First-principles data

Ni2PdCl6 (C2/m) was studied in r2SCAN+U, where its net moment equals 0.00 μB/atom.
Within the learned potential PET-MAD (at r2SCAN's structures), NbBe₃ (No. 166) is found to have a formation energy by a learned potential of -0.267 eV per atom, a height above the mixture of other formulas by a learned potential of -60 meV per atom and a pressure by a learned potential at DFT's cell of -0.3 GPa.
Within r2SCAN+U, Zn₂Co₃FeO₈ (No. 166) is found to have a density of 5.98 g/cm³ and an energy above competing phases of 19 meV/atom.
Within HSE, CsLiTl₂F₆ (No. 216) is found to have a calculated least direct gap of 4.87 eV.
Within HSEsol, K3SbTe3 (P213) is found to have an energy of formation of -0.86 eV/atom.
Within HSE, Rb₂TiH₆ (No. 225) is found to have a calculated least direct gap of 3.61 eV.
RbTlNi3S4 (Fmm2) was studied in r2SCAN+rVV10, where its volume equals 21.2 Å³/atom.
Within the Hubbard-I limit (on PBEsol, with multiplets scaled to measurement), EuBi₃O₄Br₄ (No. 99) is found to have a charge-transfer energy from the filled bands to the 4f shell of 2.5 eV and a valence of the lanthanide in the Hubbard-I limit of 3.